Computed values

formula; space group; system; theory; remark; result; experimental value
rhombohedral Ta2WB6; R-3m; +2% [11-20] uniaxial strain; vdW-DF-C09; -; density of states within about 0.2 eV of the Fermi level 0.383 states/eV per atom; -
LuAgOSe; P4/nmm; -; GGA-PBEsol; -; "shear modulus (Hill average) 38.25 GPa; Young's modulus (Hill average) 100.5 GPa; elastic constant C11 164.9 GPa; elastic constant C12 81.59 GPa; elastic constant C13 55.67 GPa"; -
monoclinic ScAg3As2O8; C2/m; biaxially strained by +2.4% in the (100) plane, cell otherwise fixed; DD-PBE0; -; calculated band gap 3.2 eV; -
tetragonal CsK2MnSe4; I-42m; 120° spiral magnetic order; GGA-PBEsol; -; net moment 0.0 μB per atom; -
rhombohedral MgMnIr2; R-3m; -; GGA-PBEsol; -; net moment 0.0 μB per atom; -
orthorhombic Sb2GaP2As; Imm2; -; r²SCAN; -; energy of formation 0.2 eV per atom; -
orthorhombic LiCuN; Pmn21; -; SevenNet-0 (machine-learned potential); "doubtful: it relaxed to a cell whose proportions differ from the given one's by over 8%; without LO-TO splitting"; top optical phonon 463 cm⁻¹; -
trigonal Fe7Ni2; P-3m1; (0001) biaxial strain, ε = +1.2%; r²SCAN; -; volume 12 Å³ per atom; -
tetragonal Sr2FeTaO6; P4/mmm; (001) biaxial strain, ε = +1%; r²SCAN; -; volume 13 Å³ per atom; unstrained Sr2FeTaO6 (P21/c): volume = 12.57 Å³/atom (diffraction)
tetragonal TaCrW; P-4m2; -; BLYP; -; density of states within about 0.4 eV of the Fermi level 0.964 states/eV per atom; -
BaMgF2; R-3m; -; PET-MAD-S 1.6 (machine-learned potential); -; volume 24 Å³ per atom; -
SnSSe; Pm; -; r2SCAN+rVV10; -; "lattice constant a 6.483 Å; lattice constant b 3.747 Å; lattice constant c 12.21 Å; density 5.145 g/cm³; mean distance to the nearest neighbour 2.624 Å; β of the conventional cell 90.30 °"; -